Calculated properties

- LaNiAl in C2/m: r2SCAN calculated energy gap 0.00 eV [lab value: LaNiAl (phase not stated): band gap 0 eV (a metal, no gap)]
- CsAlS2 in C2/c: DD-r2SCANH+SOC calculated energy gap 5.89 eV
- Cs2Rb2AuI3 in Cmmm: evGW@r2SCAN calculated energy gap 6.09 eV
- CuPt-ordered Ga0.5Al0.5As, at p = 1.5 GPa: DD-RSH-CAM calculated energy gap 1.90 eV
- Y3IrNi2 in P4/mmm: HSE06 calculated energy gap 0.00 eV
- BaIr in R-3m, at p = 8 GPa: r2SCAN+SOC calculated energy gap 0.00 eV
- ordered W0.75Mo0.25SO in Pm, uniaxial strain ∥ [100]: -1%: HISS calculated energy gap 1.44 eV
- Y5InN6 in P2/m: HSE06 calculated energy gap 1.62 eV
- orthorhombic OsB2 in Pmmn: HSE06 calculated energy gap 0.00 eV [lab value: band gap 0 eV (orthorhombic, metallic, no gap)]
- SrTeF6 in C2/m: HSE06 calculated energy gap 5.68 eV
- Sr2CuO2Br in R-3m: HSE06 calculated energy gap 4.19 eV
- MnTiF6 in Fm-3m: WC calculated energy gap 1.08 eV
- KLi2As in Pmmn: HSE06 calculated energy gap 1.38 eV
- MgBeSe2 in P-4m2: DD-PBE0 calculated energy gap 3.96 eV
- CaZrN2 in R-3m, at 4.5 GPa: PBEsol calculated energy gap 0.32 eV
- CaCoMnGe2 in I-4m2, +1% isotropic strain within the (001) plane: PBEsol calculated energy gap 0.00 eV
- Ba6NaCd2In3 in Immm, +2% biaxial strain in the (010) plane, other dimensions held: PBEsol calculated energy gap 0.00 eV
- YIn3GaN5 in R3m: GW (G0W0 from HSE06) calculated energy gap 1.12 eV
- delafossite CuAlO2 in R-3m, -3% biaxial strain in the (11-20) plane: DD-RSH-CAM calculated energy gap 4.58 eV
- TiNbZn2 in P4/mmm: rev-vdW-DF2 calculated energy gap 0.00 eV
- InAl2N3 in P3m1: DD-PBE0 calculated energy gap 2.44 eV
- Hf2AlSiGe in Imm2: r2SCAN calculated energy gap 0.00 eV
- Cu3AsS4 in I-42m: HSE03 (remark: doubtful) calculated energy gap 0.96 eV [lab value: band gap 1.2 eV]
- Sc2PtGa3 in P3m1: HISS calculated energy gap 0.00 eV
- Ti4GaSi in I422: PBEsol calculated energy gap 0.00 eV
- FeO4 in I-42m, at p = 6 GPa: r2SCAN+rVV10 calculated energy gap 0.20 eV
- Y3Sc2AlN6 in P4/mmm: HSE12 calculated energy gap 1.37 eV
- Ru3CuAl4 in P4/mmm: r2SCAN calculated energy gap 0.00 eV
- MgAg2Al2 in C2/m, +1.2% isotropic strain within the (001) plane: HSE06 calculated energy gap 0.00 eV
- ordered SnS0.4Se0.4Te0.2 in R3m: SG4 calculated energy gap 0.00 eV
- WP in P6_3/mmc, initial structure: wurtzite: rSCAN calculated energy gap 0.00 eV [lab value: WP (Pnma): band gap 0 eV (a metal, no gap)]
- MgHf2Ti in P4/mmm: r2SCAN+SOC calculated energy gap 0.00 eV